DFT results

crystal & symmetry & system & method & remark & result & measured \\
\hline
Sn$_{7}$Y$_{3}$(010) slab & Cmmm, no. 65 & thickness t = 13.1 Å & DFT-PBEsol & - & workfunction 4.04 eV & - \\
Al$_{4}$MoRu(100) slab & Cmmm, no. 65 & thickness t = 6.8 Å & DFT (LDA) & - & electronic DOS in a window of about ±0.2 eV centered on the Fermi energy 0.781 states/eV per atom & - \\
Pt2NiCu2Al7 & Cm & - & DFT-r2SCAN & - & electronic DOS in a window of about ±0.4 eV centered on the Fermi energy 0.417 states/eV per atom & - \\
NaCl-type CdSe & - & point defect Ru$_{\mathrm{Cd}}$, dopant: Ru, 12.5% & DFT-PBEsol & - & electronic DOS in a window of about ±0.4 eV centered on the Fermi energy 0.509 states/eV per atom & - \\
AgMg$_{5}$Zn$_{2}$ & Fmmm, no. 69 & point defect Al$_{\mathrm{Zn}}$, site fraction 1/8 & rVV10 & doubtful: it includes the strain energy of another functional's geometry & ΔE$_{sub}$ 0.51 eV & - \\
ordered Mg$_{0.5}$Hg$_{0.5}$S & R$\bar{3}$m, no. 166 & - & DFT-PBEsol & - & elastic stiffness c44 -0.53 GPa & - \\
orthorhombic CoTeMoO6 & P2_12_12, no. 18 & 2D sheet, 2L & HISS & not the ground state & reciprocal of the direction-averaged inverse hole effective mass 4.403 m_e; max. atomic spin moment m$_{s}$ 2.725 Bohr magnetons & - \\
CrGaIrRu(110) slab & F$\bar{4}$3m, no. 216 & thickness t = 4.2 Å & DFT-PBEsol & not the ground state & average nearest-neighbor distance 2.375 Å; slab thickness d between the centres of the outermost atoms 2.841 Å; min. internuclear distance 2.226 Å & - \\
Ti8N3O2 & C2/m & (110) surface, 15.1 Å film & vdW-DF2 & - & workfunction 3.98 eV & - \\
Hf$_{2}$SiZn & - & (010) film, slab thickness of about 9 Å, indexed in the ordered cell, Zn atoms nearest the surface replaced with Hg & DFT-r2SCAN & - & electronic DOS in a window of about ±0.2 eV centered on the Fermi energy 0.801 states/eV per atom & - \\
Ge$_{6}$Ni$_{6}$Zr & P$\bar{3}$1m, no. 162 & - & DFT-r2SCAN & - & electronic DOS in a window of about ±0.4 eV centered on the Fermi energy 0.595 states/eV per atom & - \\
CdMgTe$_{3}$Zn(010) slab & Cm, no. 8 & thickness t = 4.5 Å & DFT-r2SCAN & - & surface energy σ 0.26 J m⁻² & - \\
half-Heusler NiSbYb & - & point defect Cu$_{\mathrm{Ni}}$, site fraction 1/8 & DFT-r2SCAN & 4f moments left out & electronic DOS in a window of about ±0.4 eV centered on the Fermi energy 0.853 states/eV per atom; total spin moment m$_{s}$ of the cell 0.002 Bohr magnetons; max. atomic spin moment m$_{s}$ 0.000 Bohr magnetons & - \\
C$_{2}$Hf$_{4}$Si & P2$_{1}$/m, no. 11 & point defect B$_{\mathrm{C}}$, site fraction 1/8 & DFT-r2SCAN & - & electronic DOS in a window of about ±0.4 eV centered on the Fermi energy 0.385 states/eV per atom & - \\
ordered Sn$_{0.5}$Si$_{3.5}$C & Cm, no. 8 & - & DFT-r2SCAN & - & electronic DOS in a window of about ±0.4 eV centered on the Fermi energy 0.054 states/eV per atom & - \\
BaLa3In2 & Pmc21 & Pb substituting for In (10-fold site), 1 in 8 & SCAN & - & electronic DOS in a window of about ±0.4 eV centered on the Fermi energy 0.979 states/eV per atom & - \\
CuPt$_{7}$ & Fm$\bar{3}$m, no. 225 & point defect Sn$_{\mathrm{Pt}}$ (next to 2 Cu and 10 Pt), site fraction 1/28 & DFT-PBEsol & doubtful & ΔE$_{sub}$ -1.11 eV & - \\
Cr2TaNbC4 & R-3m & - & SevenNet-0 (machine-learned potential) & - & average volume per atom 10.1 A^3/atom & - \\
Mg$_{4}$ScSe$_{5}$(001) slab & I4/mmm, no. 139 & thickness t = 13.7 Å & DFT-r2SCAN & - & surface energy σ 0.40 J m⁻² & - \\
B2 W$_{0.5}$Mo$_{0.5}$ & - & point defect Nb$_{\mathrm{W}}$, site fraction 1/16 & DFT-r2SCAN & doubtful & ΔE$_{sub}$ -0.53 eV & - \\
Hf$_{3}$S$_{2}$Se$_{10}$Zr$_{3}$ & Cm, no. 8 & - & DFT (LDA) & doubtful: it includes the strain energy of another functional's geometry & formation energy per atom -1.39 eV/atom & - \\
YPt2Al3 & P6/mmm & - & MS-PBEl & - & electronic DOS in a window of about ±0.4 eV centered on the Fermi energy 0.382 states/eV per atom & - \\
Li6UO6 & R-3m & (10-11) surface, 15.5 Å film & HISS+SOC & - & CBM depth below vacuum 1.33 eV & - \\
S$_{2}$SnSr(010) slab & Cm, no. 8 & thickness t = 8.8 Å & DFT-HSE06 & - & surface energy σ 0.25 J m⁻² & - \\
Sb & Imma, no. 74 & - & r2SCAN+D3(BJ) & - & average volume per atom 30.3 A^3/atom & Sb (R-3m): volume = 30.21 Å³/atom (299 K, diffraction) \\
LaO$_{12}$Sb$_{2}$Sn$_{2}$Y & P31m, no. 157 & - & WC & doubtful: it includes the strain energy of another functional's geometry & alloy formation enthalpy from the P$\bar{3}$1m parent compounds LaSnSbO$_{6}$ and YSnSbO$_{6}$ -0.589 meV atom⁻¹ & - \\
RhSi$_{2}$Ti$_{2}$ & P4/mbm, no. 127 & - & MACE-MPA-0 (machine-learned potential) & - & lowest zone-centre optic mode frequency (negative when imaginary) 84.18 cm⁻¹ & - \\
FSiSr & C2/m, no. 12 & - & DFT-r2SCAN & - & reciprocal of the direction-averaged inverse hole effective mass 1.061 m_e & - \\
D022 VPt3 & I4/mmm & Sc substituting for Pt (site 2 of 2), 1 in 27 & DFT-r2SCAN & - & electronic DOS in a window of about ±0.4 eV centered on the Fermi energy 0.776 states/eV per atom; spin polarization near E$_{F}$ 41.44 %; total spin moment m$_{s}$ of the cell 10.34 Bohr magnetons; max. atomic spin moment m$_{s}$ 1.550 Bohr magnetons & - \\
Mn5ZnGa2 & I4/mmm & (100) surface, 7.5 Å film & DFT-PBEsol & doubtful & max. atomic spin moment m$_{s}$ 3.072 Bohr magnetons & - \\
Sr3Mg4La & P4/mmm & Ca substituting for Sr (8-fold site), 1 in 12 & DFT-r2SCAN & - & ΔE$_{sub}$ -0.02 eV & - \\
B2 ZrCo & Pm-3m & - & DFT-PBEsol & not the ground state & magnetic moment per atom 0.22 μB per atom & - \\